Simulation summary

- Ti6In2O [Fm-3m]: DFT-r2SCAN energy relative to the P-3m1 structure 20.01 meV/atom
- alpha-diindium tritelluride: r2SCAN+D3(BJ) (remark: doubtful: the gap is so narrow that the bands may be crossed or inverted) calculated band gap 0.04 eV [measured: In2Te3 (α, F-43m): band gap 1.2 eV (0 K)]
- Ta3NiGe2Si2 [Pmm2]: DFT-PBEsol volume 15.3 Å³ per atom
- BaCuZn2 [Cmcm], +1% biaxial strain in the (100) plane: PET-OMat-S (machine-learned potential) volume 23.5 Å³ per atom
- ZrSi2 [P6222]: DFT-PBEsol elastic constant C33 375.5 GPa, elastic constant C44 80.77 GPa, Poisson's ratio (Hill average) 0.208, longitudinal speed of sound in a polycrystal 7.446 km/s, transverse speed of sound in a polycrystal 4.520 km/s, elastic Debye temperature 587.0 K [measured: ZrSi2 (Cmcm): Poisson's ratio 0.22, Debye temperature 678 K]
- A-type Y2O3 [P-3m1]: DFT-PBEsol bulk modulus 151 GPa [measured: Y2O3 (C-type cubic bixbyite, Ia-3): bulk modulus 147 GPa (powder, high-pressure XRD)]
- AgZrSc4 [P4/mmm, #123]: PET-OMat-S (machine-learned potential) energy of formation -0.06 eV per atom
- TiGd3O [P-4m2, #115]: DFT-PBEsol (remark: doubtful) transverse speed of sound in a polycrystal 2.265 km/s, elastic Debye temperature 270.1 K